First-principles data

As measured, unstrained Sn3SSe5 (alloy, P-3m1) has an optical gap of 1.41 eV (300 K, piezoreflectance).
Task: estimate the r2SCAN+D3(BJ) result for Sn3SSe5 in R3 (+3.6% shear strain between [1-100] and [11-20]).
Answer: theoretical E_gap 0.84 eV

Q: What does OFR2 give for Pd6GeSi2 in P-62m?
A: The theoretical E_gap is 0.00 eV.

Task: estimate the DSH result for NaCd2GaSe4 in Pmn21.
Answer: theoretical E_gap 2.72 eV

Task: estimate the vdW-DF-cx result for Cd2ZnC3N6 in C2/m.
Answer: theoretical E_gap 2.21 eV

Task: estimate the HSE06 hybrid DFT result for Sn4AgZn3Sc4 in Imm2.
Answer: theoretical E_gap 0.00 eV

Q: What does HSE06 hybrid DFT give for MgCdGe2As4 in I-4 (at 2 GPa)?
A: The theoretical E_gap is 1.23 eV.

Task: estimate the rMS-RPBEl result for Al5In2P7 in I-4m2.
Answer: theoretical E_gap 1.69 eV

Task: estimate the PBEsol+DMFT result for Ni4PdCr in F-43m (on the lattice of WPdNi4).
Answer: theoretical E_gap 0.00 eV